DFT results

InS6Sc3 (R3, No. 146), temperature: 300
functional: PBEsol
PBEsol phonon thermal conductivity in the c direction at 300 K from the Boltzmann transport equation: 2.90 W/(m K)

AlGa2N3 (Cmc2_1, No. 36), temperature: 300, grain: 20
functional: PBEsol
PBEsol phonon thermal conductivity in the c direction at 300 K from the Boltzmann transport equation: 116.60 W/(m K)

HgMgTe2 (I-42d, No. 122), temperature: 300
functional: PBEsol
PBEsol phonon thermal conductivity in the c direction at 300 K from the Boltzmann transport equation: 0.94 W/(m K)

chalcopyrite As2SiZn, temperature: 300, grain: 20
functional: PBEsol
PBEsol phonon thermal conductivity in the c direction at 300 K from the Boltzmann transport equation: 17.44 W/(m K)
experiment: thermal conductivity 0.14 W/(cm K) (300 K)

BeCdSe2 (I-42d, No. 122), temperature: 300
functional: PBEsol
PBEsol phonon thermal conductivity in the c direction at 300 K from the Boltzmann transport equation: 6.56 W/(m K)

Ag2Ga2STe3 (C2, No. 5), temperature: 300
functional: PBEsol
PBEsol phonon thermal conductivity in the c direction at 300 K from the Boltzmann transport equation: 1.18 W/(m K)

Ca3Ga2Ge4O14 (C2, No. 5), temperature: 300
functional: PBEsol
PBEsol phonon thermal conductivity in the c direction at 300 K from the Boltzmann transport equation: 1.40 W/(m K)

AlGaP2 (P-4m2, No. 115), temperature: 300, grain: 20
functional: PBEsol
PBEsol phonon thermal conductivity in the c direction at 300 K from the Boltzmann transport equation: 39.60 W/(m K)

ilmenite-type O3SnZn (R-3, No. 148), temperature: 300
functional: PBEsol
PBEsol phonon thermal conductivity in the c direction at 300 K from the Boltzmann transport equation: 5.28 W/(m K)

GaPSZn (R3m, No. 160), temperature: 300
functional: PBEsol
PBEsol phonon thermal conductivity in the c direction at 300 K from the Boltzmann transport equation: 35.52 W/(m K)

AlGaTe3 (Cc, No. 9), temperature: 300
functional: PBEsol
PBEsol phonon thermal conductivity in the c direction at 300 K from the Boltzmann transport equation: 2.84 W/(m K)

orthorhombic MgN2Si (Pna2_1, No. 33), temperature: 300, grain: 1000
functional: PBEsol
PBEsol phonon thermal conductivity in the c direction at 300 K from the Boltzmann transport equation: 54.50 W/(m K)
experiment: thermal conductivity 23 W/(m K) (polycrystal, 300 K)

F3Mg3N (Pm-3m, No. 221), temperature: 300, grain: 20
functional: PBEsol
PBEsol phonon thermal conductivity in the c direction at 300 K from the Boltzmann transport equation: 16.74 W/(m K)

BeCd3O4 (I-42m, No. 121), temperature: 300
functional: PBEsol
PBEsol phonon thermal conductivity in the c direction at 300 K from the Boltzmann transport equation: 5.02 W/(m K)

Ga2O5Si (P-1, No. 2), temperature: 300, grain: 20
functional: PBEsol
PBEsol phonon thermal conductivity in the c direction at 300 K from the Boltzmann transport equation: 7.69 W/(m K)

LaLuO3 (Pnma, No. 62), temperature: 300
functional: PBEsol
PBEsol phonon thermal conductivity in the c direction at 300 K from the Boltzmann transport equation: 2.15 W/(m K)